{"compound": "Al2 Ga4 In1 N7", "space_group": "R3m, no. 160", "method": "HSE06 hybrid DFT", "calculated minimum direct band gap [eV]": 2.020}
{"compound": "quaternary Heusler CrFeCoGe", "space_group": "F-43m", "system": "+1.6% biaxial strain in the (001) plane", "method": "DFT-LDA", "net magnetic moment μ [μ_B/atom]": 0.8, "experiment": "unstrained CrFeCoGe (F-43m): saturation moment per atom = 0.75 μB (polycrystal, 5 K, M(H) in a PPMS)"}
{"compound": "Br1 Cl2 I1 Mn2", "space_group": "R3m, no. 160", "system": "under uniaxial strain of +0.5% in the [0001] direction", "method": "rev-vdW-DF2", "hole effective mass (harmonic mean over directions) [mₑ]": 0.665, "maximum local spin moment [Bohr magnetons]": 4.430, "total energy per atom referenced to zero strain [meV/atom]": -0.013, "σ_uniaxial (tensile > 0) [GPa]": 0.105}
{"compound": "Al3 As1 In2 Sb4", "space_group": "Cm, no. 8", "method": "PET-OMat-S+D3(BJ) (machine-learned potential)", "B0 [GPa]": 51}
{"compound": "Ba1 Bi4 O8 Sr1", "space_group": "Cm, no. 8", "method": "DFT-LDA", "remark": "doubtful", "hole effective mass (harmonic mean over directions) [mₑ]": 2.165}
{"compound": "1T-PtSe2", "space_group": "P-3m1, no. 164", "method": "rev-vdW-DF2", "atomic volume [Å3/atom]": 21, "experiment": "volume = 20.18 Å³/atom (diffraction)"}
{"compound": "Ba2 O3 Sr1", "space_group": "C2/m, no. 12", "system": "C2 atomic arrangement", "method": "DFT (PBEsol)", "total-energy difference E − E(ordered Immm) [meV/atom]": -0.543}
{"compound": "Bi2 Ca1 Hg2 Na2", "space_group": "R-3m, no. 166", "system": "(0001)-plane biaxial strain: +1%", "method": "r²SCAN+SOC", "D(E) averaged from about 0.2 eV below to about 0.2 eV above EF [states/eV per atom]": 0.342}
{"compound": "F6 Na1 Ta1", "space_group": "P4_2/mcm, no. 132", "method": "PET-MAD-S 1.6 (machine-learned potential)", "isotropic shear modulus μ (Hill approximation) [GPa]": 4.53, "Young's modulus (Voigt–Reuss–Hill average) [GPa]": 12.98, "elastic stiffness constant C11 [GPa]": 56.69, "elastic stiffness constant C12 [GPa]": 26.08, "elastic stiffness constant C13 [GPa]": 19.74, "elastic stiffness constant C33 [GPa]": 46.45}
{"compound": "N1 Ni3", "space_group": "P6_322, no. 182", "method": "PBEsol+DMFT", "largest paramagnetic-state d-shell local moment at long times [Bohr magnetons]": 0.095, "instantaneous d-shell moment (maximum over sites) [Bohr magnetons]": 1.072, "ratio of the quasiparticle effective mass to the band mass": 1.536}
{"compound": "Co3 Fe4", "space_group": "I4/mmm, no. 139", "method": "MEAM (force field)", "lowest zone-center optical phonon frequency (negative if imaginary) [cm⁻¹]": 137.3}
{"compound": "Ag1 Cu1 Ge1 Hg1 S4", "space_group": "Ama2, no. 40", "method": "PET-OMat-S (machine-learned potential)", "remark": "without LO-TO splitting", "highest phonon wavenumber at q = 0 (without LO–TO splitting) [cm⁻¹]": 323}
{"compound": "Ge7 Si1", "space_group": "P-4m2, no. 115", "system": "uniaxial strain ∥ [100]: +2%, transverse dimensions constant", "method": "r2SCAN meta-GGA", "remark": "without LO-TO splitting", "highest phonon wavenumber at q = 0 (without LO–TO splitting) [cm⁻¹]": 391}
{"compound": "S5 Se1 Ti3", "space_group": "R3, no. 146", "method": "GFN1-xTB (tight binding)", "remark": "doubtful: it relaxed to a cell whose proportions differ from the given one's by over 8%; without LO-TO splitting", "highest phonon wavenumber at q = 0 (without LO–TO splitting) [cm⁻¹]": 315}
{"compound": "N1 Ta2", "space_group": "P-31m, no. 162", "system": "(0001)-plane biaxial strain: -0.75%", "method": "DFT-LDA", "atomic volume [Å3/atom]": 13}
{"compound": "Ba2Ag2S2Se", "space_group": "C2/m", "method": "DFT (PBEsol)", "calculated minimum direct band gap [eV]": 1.147}